Computed values

Q: What does HSE06@PBE give for InPS₄ in I4̄, No. 82?
A: The calculated band-gap energy is 3.33 eV.
In the lab, it shows a band gap of 3.44 eV.

Task: estimate the DFT (PBE) result for CaFCl in P6₃/mmc, No. 194 (under biaxial strain of +2% in the (112̄0) plane, other dimensions fixed) (remark: without LO-TO splitting).
Answer: ω_max(Γ) 298 cm^-1